Simulation summary

## (0 0 1) MnSi$_2$ surface (I4/mmm, No. 139), 14.6 Å slab
r2SCAN results
theoretical band-gap energy: 0.00 eV

## Fe$_4$CoAl$_5$ (P4/mmm, No. 123), Mn replacing Co (MnCo), 1 of 4 replaced
BEEF-vdW results
density of states N(E) averaged over approximately E$_F$ ± 0.4 eV: 0.992 states/eV per atom
spin polarisation of the electronic states near the Fermi level: -56.48 %
total spin moment m$_s$ of the cell: 12.44 μ_B
highest spin magnetic moment among all atomic sites: 2.223 μ_B

## Zr$_3$S$_2$Se$_4$ (P3m1, No. 156), Sb replacing Se (SbSe) (site 4 of 4), 1 of 16 replaced
rVV10 results
remark: doubtful: the moment doesn't fit the electron count, so bands are partly filled on this k-mesh
total spin moment m$_s$ of the cell: 0.556 μ_B
highest spin magnetic moment among all atomic sites: 0.168 μ_B

## LaPd$_2$Al$_3$ (P6/mmm, No. 191), In replacing Al (InAl), 16.7% In doping
PBEsol results
density of states N(E) averaged over approximately E$_F$ ± 0.4 eV: 0.478 states/eV per atom

## Mg$_3$Pt$_3$Al$_2$ (P6$_3$/mcm, No. 193), Pb replacing Mg (PbMg), 1 of 12 replaced
PET-OMat-S (machine-learned potential) results
substitution energy E$_{sub}$: 1.19 eV

## kapellasite (H$_6$Cu$_3$ZnO$_6$Cl$_2$), neutral O vacancy (VO), simulation box of 36 atoms
GW (G0W0@r2SCAN) results
theoretical energy separation between the highest filled and lowest empty states: 2.372 eV

## W$_2$MoGe$_2$Si$_4$ (I4mm, No. 107), neutral Mo vacancy (VMo), 36-atom cell, μ$_i$ = μ$_i$(pure element)
BEEF-vdW results
remark: doubtful: it includes the strain energy of another functional's geometry
defect formation enthalpy ΔH$_f$: 3.37 eV

## Zr2PtNiGe4 (Pm)
OFR2 results
density of states N(E) averaged over approximately E$_F$ ± 0.4 eV: 0.450 states/eV per atom

## (11$\bar{2}$0) Ti$_2$ZrMoC$_4$ surface (R3m, No. 160), 6.2 Å slab
r2SCAN+D3(BJ) results
surface energy γ: 3.57 J/m²

## Y$_4$PSe$_2$S (P2/m, No. 10), Sb replacing P (SbP), 1 of 4 replaced
r2SCAN+D3(BJ) results
density of states N(E) averaged over approximately E$_F$ ± 0.4 eV: 0.372 states/eV per atom

## GaAl$_3$As$_4$ (I$\bar{4}$2m, No. 121), Cd replacing Al (CdAl) (site 1 of 2), 1 of 12 replaced
BEEF-vdW results
remark: doubtful
total spin moment m$_s$ of the cell: 0.252 μ_B
highest spin magnetic moment among all atomic sites: 0.025 μ_B

## (11$\bar{2}$0) MgPbSnSe$_3$ surface (P3m1, No. 156), 4.1 Å slab
PBEsol results
electron affinity: 3.26 eV

## (3 1 1) L12 VIr$_3$ surface, 5.7 Å slab
PBEsol results
electron work function: 4.84 eV

## MgAg$_8$Sn$_2$ (C2/m, No. 12)
r2SCAN results
density of states N(E) averaged over approximately E$_F$ ± 0.4 eV: 0.261 states/eV per atom

## (1 0 0) SrNi$_2$Sb$_2$ surface (P4/nmm, No. 129), 4.5 Å slab
HSE06 results
remark: doubtful: it includes the strain energy of another functional's geometry
surface energy γ: 0.70 J/m²

## Sc$_4$RuInGa$_2$ (R$\bar{3}$m, No. 166), Zr replacing Sc (ZrSc) (14-fold site), 1 of 16 replaced
r2SCAN results
lattice parameter a: 4.756 Å
c-axis length: 23.19 Å
mean dopant–neighbour distance over the 14 closest atoms: 3.064 Å
volume change per atom: 0.269 %

## AgBi3S5 (C2/m), Cd substituting for Bi (site 1 of 3), 1 in 18
r2SCAN results
theoretical widest gap in the density of states around E$_F$: 0.859 eV
theoretical energy separation between the highest filled and lowest empty states: 0.000 eV
measured: undoped AgBi3S5 (C2/m): band gap = 0.6 eV (polycrystal, 295 K, diffuse reflectance absorption edge)

## (1 1 0) Hf$_2$NbGa surface (P4/mmm, No. 123), 9.7 Å slab
PBEsol results
density of states N(E) averaged over approximately E$_F$ ± 0.2 eV: 1.187 states/eV per atom

## (10$\bar{1}$0) NaRhS$_2$ surface (P$\bar{3}$m1, No. 164), 9.3 Å slab
HSE06 results
theoretical E$_g$^dir: 1.150 eV

## Pt5Se7Te3 (Cm), sheet, 2 layers
HSE06+D3(BJ) results
theoretical E$_g$^dir: 0.561 eV

## RuFeIr$_6$ (P4/mmm, No. 123), Os replacing Fe (OsFe), 1 of 4 replaced
r2SCAN results
density of states N(E) averaged over approximately E$_F$ ± 0.4 eV: 0.825 states/eV per atom
spin polarisation of the electronic states near the Fermi level: 3.16 %
total spin moment m$_s$ of the cell: 3.38 μ_B
highest spin magnetic moment among all atomic sites: 3.354 μ_B

## La$_6$GaSn$_2$ (P$\bar{6}$2m, No. 189)
PET-OMAD-S (machine-learned potential) results
remark: without LO-TO splitting
highest optical phonon frequency at Γ: 197 cm⁻¹

## K$_4$CdP$_2$ (R$\bar{3}$m, No. 166)
PET-OMat-S (machine-learned potential) results
incompressibility: 16 GPa

## NbMo$_3$Se$_6$Te$_2$ (P1, No. 1), Sb replacing Se (SbSe) (site 1 of 6), 1 of 12 replaced
rVV10 results
remark: doubtful: it relaxed to a cell whose proportions differ from the given one's by over 8%
substitution energy E$_{sub}$: 1.58 eV

## Zr$_2$V$_3$W (R$\bar{3}$m, No. 166)
MACE-MPA-0 (machine-learned potential) results
polycrystalline shear modulus in the Voigt-Reuss-Hill approximation: 45.12 GPa
aggregate Young's modulus Y (VRH): 121.6 GPa
C$_{11}$: 179.6 GPa
C$_{12}$: 92.05 GPa
C$_{13}$: 109.3 GPa
C$_{33}$: 237.4 GPa

## RaAgSF (P4/nmm), (100) surface, 6.4 Å film
HISS+SOC results
electron affinity: 1.89 eV

## (10$\bar{1}$0) Sc$_6$RuGe$_2$ surface (P$\bar{6}$2m, No. 189), 18.7 Å slab
PBEsol results
surface energy γ: 1.36 J/m²

## Pb$_4$Mg$_2$Ge$_2$SeS$_7$ (Fmm2, No. 42)
MN15 results
theoretical band-gap energy: 1.94 eV

## (0 1 0) InGa$_3$N$_3$As surface (Cm, No. 8), 8.7 Å slab
r2SCAN results
mean nearest-neighbor separation: 2.011 Å
vertical distance between the film's topmost and bottommost nuclei: 8.483 Å
smallest interatomic separation: 1.863 Å

## ScCuHfSe$_4$ (Imma, No. 74), Co replacing Cu (CoCu), 1 of 4 replaced
PBEsol results
remark: doubtful: the moment doesn't fit the electron count, so bands are partly filled on this k-mesh
total spin moment m$_s$ of the cell: 2.229 μ_B
highest spin magnetic moment among all atomic sites: 1.847 μ_B

## Cs$_2$PdH$_4$ (P4$_2$/mnm, No. 136), neutral H interstitial (H$_{i}$), simulation box of 28 atoms
DD-PBE0 results
theoretical widest gap in the density of states around E$_F$: 3.334 eV
theoretical energy separation between the highest filled and lowest empty states: 3.334 eV
total spin moment m$_s$ of the cell: 1 μ_B
highest spin magnetic moment among all atomic sites: 0.364 μ_B

## kesterite-type Cu2ZnGeS4, gold-for-zinc substitution (AuZn), 1-in-4 replacement
r2SCAN+SOC results
substitution energy E$_{sub}$: 2.29 eV